DFT results

15R-SiC in R3m, No. 160 was studied in HSE06, where its calculated E<sub>gap</sub> equals 2.90 eV. Experimentally, it has a band gap of 3.0 eV (15R, indirect).

Within PBE, LiAgNb2O6 in R3 (+3.6% biaxial strain in the (0001) plane) is found to have a calculated E<sub>gap</sub> of 2.47 eV.

Within LDA, PbV<sub>3</sub> in P6<sub>3</sub>/mmc, No. 194 ((0001) in-plane biaxial strain of +1%, no out-of-plane cell relaxation) is found to have a calculated E<sub>gap</sub> of 0.00 eV. As measured, unstrained PbV3 (A15, Pm-3n) has a band gap of 0 eV (a metal, no gap).

FeMnSr<sub>2</sub>O<sub>6</sub> in P4/mmm, No. 123 ((100) in-plane biaxial strain of +1.6%, no out-of-plane cell relaxation) was studied in PBEsol, where its calculated E<sub>gap</sub> equals 0.00 eV.

AsGa<sub>2</sub>AlN<sub>4</sub> in P-4m2, No. 115 was studied in PBE, where its calculated E<sub>gap</sub> equals 0.00 eV.

LaLuPCl in R3m, No. 160 was studied in PBEsol, where its calculated E<sub>gap</sub> equals 0.00 eV.

TiZrBa<sub>2</sub>O<sub>6</sub> in P4/mmm, No. 123 was studied in PBE+U, where its calculated E<sub>gap</sub> equals 2.16 eV. Experiment gives TiZrBa2O6 (alloy, Pm-3m) a band gap of 3.3 eV (diffuse reflectance).

Mg<sub>2</sub>NF in P-3m1, No. 164 was studied in LDA, where its calculated E<sub>gap</sub> equals 0.21 eV.

Within HSEsol, a two-dimensional crystal of Ge<sub>2</sub>PBr (in-plane ε<sub>xx</sub> = ε<sub>yy</sub> = -2%) is found to have a calculated E<sub>gap</sub> of 1.38 eV.

Within PBE0@PBE, Ta<sub>2</sub>LiKO<sub>6</sub> in C2, No. 5 ((010) plane strained biaxially by +1%) is found to have a calculated E<sub>gap</sub> of 6.83 eV.

α-cristobalite SiO<sub>2</sub> in P4<sub>1</sub>2<sub>1</sub>2, No. 92 ((110) in-plane biaxial strain of +3%, no out-of-plane cell relaxation) was studied in LDA, where its calculated E<sub>gap</sub> equals 5.48 eV. As measured, unstrained SiO2 (phase not stated) has a band gap of 9.0 eV (indirect).

Zn<sub>2</sub>Pb<sub>2</sub>S<sub>3</sub>Se in P3m1, No. 156 (using the Cd<sub>2</sub>Zn<sub>2</sub>S<sub>3</sub>Se cell parameters) was studied in PBEsol, where its calculated E<sub>gap</sub> equals 0.60 eV.

Within PBEsol, GaScLa<sub>2</sub>O<sub>6</sub> in Fm-3m, No. 225 is found to have a calculated E<sub>gap</sub> of 3.05 eV.

Within r²SCAN+D3(BJ), CdSnO2 in P4mm (on the lattice of MgSnO2) is found to have a calculated E<sub>gap</sub> of 0.67 eV.

Within vdW-DF-C09, PtNi in P-6m2, No. 187 (+3.6% [0001] uniaxial strain) is found to have a calculated E<sub>gap</sub> of 0.00 eV. When unstrained Pt0.5Ni0.5 (alloy, disordered fcc, Fm-3m) is measured, the band gap is 0 eV (a metal, no gap).

Ga<sub>2</sub>PAs in Cm, No. 8 ((001) plane strained biaxially by +3%) was studied in LDA, where its calculated E<sub>gap</sub> equals 0.20 eV. Experimentally, unstrained Ga2PAs (alloy, F-43m) has a band gap of 2.0 eV (300 K).

AuKS in Cmcm, No. 63 was studied in GW (G0W0@PBE), where its calculated E<sub>gap</sub> equals 3.21 eV.

Within PBEsol, BiLi<sub>2</sub>SbO<sub>6</sub> in R3, No. 146 is found to have a calculated E<sub>gap</sub> of 1.73 eV.

A sheet of TiSeTe was studied in r2SCAN, where its calculated E<sub>gap</sub> equals 0.26 eV.

Within HSE06@PBE, B<sub>3</sub>N<sub>2</sub>P in Imm2, No. 44 (+3% shear, axes [001] and [100]) is found to have a calculated E<sub>gap</sub> of 1.67 eV.

ZrSn<sub>2</sub>Se<sub>3</sub>Te<sub>3</sub> in P3m1, No. 156 was studied in LDA, where its calculated E<sub>gap</sub> equals 0.00 eV.

Within HSE06@PBE, AsIn<sub>3</sub>O<sub>6</sub> in R3, No. 146 is found to have a calculated E<sub>gap</sub> of 2.76 eV.

Within PBE, In<sub>2</sub>RuLi in Fm-3m, No. 225 ((110) plane strained biaxially by +4.5%) is found to have a calculated E<sub>gap</sub> of 0.00 eV.

Within rev-vdW-DF2, CdGe<sub>2</sub>SnTe<sub>5</sub> in P3m1, No. 156 is found to have a calculated E<sub>gap</sub> of 0.00 eV.